DFT results

r2SCAN+rVV10 gives PrIr3B2 in No. 191 an atomic volume of 13.6 A^3/atom. When it is measured, the volume is 13.60 Å³/atom (diffraction).